Relaxed structures from a DFT study of C on O's site in Sc2O3 (Ia-3)

They can include metastable forms and reference structures, such as a clean host or a free molecule. Learned potentials proposed many of the starting structures, and made any amorphous part.

A periodic cell (CO47Sc32, charge +5, net moment 1 μB), relaxed in HSE06 with forces of up to 0.24 eV/Å left:
80
Lattice="0 0 -9.8336 0 9.8336 0 9.8336 0 0" pbc="T T T"
Sc 4.954 0.035 -9.817
Sc 9.766 0.033 -9.813
Sc 7.352 2.15 -9.816
Sc 2.444 2.874 -9.828
Sc 4.903 4.97 -9.814
Sc 9.82 4.982 -9.812
Sc 7.359 7.066 -9.821
Sc 2.45 7.716 -9.785
O 3.515 1.331 -8.944
O 6.298 3.674 -8.892
O 1.367 6.268 -8.854
O 8.432 8.575 -8.869
O 0.904 3.586 -8.552
O 8.872 1.421 -8.532
O 5.852 6.346 -8.537
O 3.944 8.484 -8.451
O 6.199 0.978 -8.438
O 3.602 4.018 -8.435
O 8.532 5.901 -8.427
O 1.261 8.996 -8.419
Sc 4.928 2.525 -7.753
Sc 9.81 7.395 -7.689
Sc 2.838 0.061 -7.545
Sc 7.686 0.015 -7.423
Sc 2.087 4.946 -7.415
Sc 7.012 4.948 -7.395
Sc 9.652 2.663 -7.114
Sc 4.965 7.314 -7.084
O 3.984 1.423 -6.271
O 8.498 4.038 -6.281
O 3.616 5.913 -6.294
O 6.134 8.88 -6.333
O 5.85 3.55 -6.193
O 0.914 6.256 -6.176
O 8.815 8.463 -6.163
O 8.479 1.337 -5.875
O 1.335 3.517 -5.923
O 6.289 6.213 -5.862
O 1.607 0.455 -5.71
O 3.227 8.702 -5.624
Sc 5.082 0.071 -4.987
Sc 2.608 2.304 -5.041
Sc 7.356 2.851 -4.906
Sc 4.956 4.946 -4.923
Sc 9.791 4.919 -4.87
Sc 2.438 6.825 -4.894
Sc 7.318 7.672 -4.886
C 2.386 9.494 -4.862
Sc 9.542 9.807 -4.895
O 1.537 8.704 -4.093
O 3.148 0.448 -3.994
O 6.198 1.363 -3.945
O 3.603 3.539 -3.901
O 8.429 6.199 -3.945
O 8.906 3.495 -3.615
O 3.965 6.26 -3.615
O 5.838 8.5 -3.647
O 6.252 4.051 -3.522
O 1.265 5.91 -3.498
O 8.54 8.867 -3.47
Sc 5.086 2.687 -2.679
Sc 9.752 7.319 -2.722
Sc 6.995 0.024 -2.405
Sc 2.797 4.944 -2.387
Sc 7.714 4.961 -2.408
Sc 2.095 9.813 -2.193
Sc 4.911 7.391 -2.11
Sc 9.764 2.557 -2.022
O 8.515 0.985 -1.379
O 1.272 4.031 -1.361
O 6.192 5.893 -1.379
O 5.841 1.423 -1.275
O 3.975 3.595 -1.256
O 8.867 6.346 -1.268
O 0.945 8.45 -1.298
O 3.63 8.954 -1.339
O 1.352 1.347 -0.97
O 8.432 3.672 -0.916
O 3.514 6.261 -0.926
O 6.29 8.573 -0.941

A periodic cell (CO47Sc32, charge +6), relaxed in DD-RSH-CAM:
80
Lattice="0 0 -9.8336 0 9.8336 0 9.8336 0 0" pbc="T T T"
Sc 4.966 0.022 -9.81
Sc 9.759 0.016 -9.821
Sc 7.341 2.138 -9.811
Sc 4.905 4.957 -9.815
Sc 9.823 4.995 -9.79
Sc 7.362 7.059 -9.82
Sc 2.464 7.69 -9.755
O 3.499 1.317 -8.959
O 6.297 3.659 -8.891
O 8.44 8.572 -8.883
O 1.364 6.265 -8.842
O 0.91 3.579 -8.553
O 8.873 1.407 -8.539
O 5.864 6.324 -8.546
O 6.199 0.972 -8.45
O 3.597 4.004 -8.437
O 8.53 5.899 -8.425
O 3.938 8.48 -8.423
O 1.259 8.999 -8.414
Sc 4.943 2.527 -7.778
Sc 9.801 7.375 -7.705
Sc 2.834 0.053 -7.546
Sc 7.665 0.005 -7.447
Sc 7.017 4.933 -7.394
Sc 2.092 4.954 -7.414
Sc 9.655 2.655 -7.12
Sc 4.989 7.292 -7.104
O 4.014 1.397 -6.307
O 8.498 4.02 -6.272
O 3.615 5.943 -6.283
O 6.121 8.869 -6.317
O 5.836 3.547 -6.195
O 0.922 6.268 -6.173
O 8.773 8.414 -6.196
O 8.477 1.308 -5.887
O 1.351 3.522 -5.931
O 6.293 6.202 -5.868
O 1.573 0.555 -5.648
O 3.169 8.791 -5.558
Sc 2.732 2.366 -5.157
Sc 5.072 0.046 -4.974
Sc 9.499 9.715 -4.984
Sc 7.355 2.835 -4.916
Sc 9.799 4.923 -4.879
Sc 4.969 4.96 -4.911
Sc 2.442 6.859 -4.896
Sc 7.293 7.643 -4.876
C 2.337 9.585 -4.823
O 1.496 8.807 -4.06
O 3.064 0.569 -3.972
O 6.181 1.355 -3.948
O 3.619 3.555 -3.906
O 8.432 6.184 -3.931
O 8.98 3.424 -3.625
O 3.96 6.275 -3.609
O 5.831 8.496 -3.637
O 6.282 4.036 -3.531
O 1.269 5.943 -3.505
O 8.541 8.868 -3.491
Sc 5.094 2.689 -2.675
Sc 9.74 7.31 -2.703
Sc 6.994 0.02 -2.404
Sc 2.797 4.965 -2.383
Sc 7.702 4.973 -2.4
Sc 2.166 9.736 -2.153
Sc 4.933 7.369 -2.095
Sc 9.71 2.621 -1.94
O 8.518 0.994 -1.384
O 6.198 5.883 -1.375
O 5.84 1.409 -1.279
O 3.968 3.601 -1.268
O 1.268 4.05 -1.349
O 8.862 6.337 -1.259
O 0.965 8.43 -1.282
O 3.662 8.908 -1.306
O 1.359 1.359 -1.114
O 8.415 3.688 -0.895
O 3.526 6.254 -0.917
O 6.298 8.566 -0.942
Sc 2.454 2.876 -0.01

A periodic cell (CO47Sc32, charge +5, net moment 1 μB), relaxed in DD-RSH-CAM with forces of up to 0.10 eV/Å left:
80
Lattice="0 0 -9.8336 0 9.8336 0 9.8336 0 0" pbc="T T T"
Sc 4.954 0.035 -9.816
Sc 9.764 0.031 -9.812
Sc 7.351 2.15 -9.814
Sc 2.446 2.876 -9.83
Sc 4.904 4.968 -9.816
Sc 9.817 4.982 -9.807
Sc 7.359 7.065 -9.821
Sc 2.451 7.718 -9.784
O 3.517 1.332 -8.939
O 6.292 3.669 -8.889
O 1.363 6.273 -8.854
O 8.435 8.573 -8.868
O 8.869 1.415 -8.527
O 0.907 3.591 -8.549
O 5.857 6.338 -8.539
O 6.201 0.979 -8.442
O 3.598 4.015 -8.441
O 8.527 5.902 -8.431
O 3.942 8.486 -8.444
O 1.265 8.994 -8.423
Sc 4.929 2.526 -7.755
Sc 9.804 7.389 -7.695
Sc 2.84 0.056 -7.54
Sc 7.684 0.013 -7.424
Sc 7.01 4.946 -7.394
Sc 2.087 4.95 -7.417
Sc 9.648 2.668 -7.117
Sc 4.975 7.309 -7.091
O 3.983 1.418 -6.273
O 8.494 4.037 -6.277
O 3.616 5.922 -6.291
O 6.135 8.877 -6.324
O 5.85 3.554 -6.196
O 0.918 6.255 -6.181
O 8.812 8.462 -6.17
O 8.485 1.337 -5.875
O 1.336 3.514 -5.931
O 6.287 6.215 -5.864
O 1.621 0.447 -5.699
O 3.223 8.709 -5.614
Sc 5.077 0.064 -4.982
Sc 2.611 2.304 -5.046
Sc 7.357 2.853 -4.907
Sc 4.957 4.946 -4.92
Sc 9.788 4.923 -4.874
Sc 2.439 6.829 -4.898
Sc 7.319 7.669 -4.885
C 2.387 9.489 -4.861
Sc 9.545 9.799 -4.903
O 1.542 8.711 -4.102
O 3.136 0.443 -4.008
O 6.194 1.363 -3.944
O 3.611 3.535 -3.904
O 8.435 6.204 -3.941
O 8.902 3.508 -3.609
O 3.96 6.26 -3.611
O 5.84 8.503 -3.642
O 6.256 4.049 -3.526
O 1.266 5.917 -3.503
O 8.54 8.864 -3.476
Sc 5.089 2.69 -2.678
Sc 9.746 7.315 -2.715
Sc 6.998 0.021 -2.402
Sc 2.797 4.95 -2.386
Sc 7.714 4.961 -2.409
Sc 2.096 9.81 -2.195
Sc 4.917 7.387 -2.106
Sc 9.757 2.566 -2.011
O 8.512 0.988 -1.372
O 1.275 4.031 -1.354
O 6.194 5.895 -1.374
O 5.843 1.417 -1.279
O 3.972 3.603 -1.263
O 8.863 6.34 -1.266
O 0.947 8.454 -1.304
O 3.628 8.952 -1.335
O 1.346 1.348 -0.971
O 8.433 3.672 -0.913
O 3.519 6.267 -0.929
O 6.285 8.571 -0.942
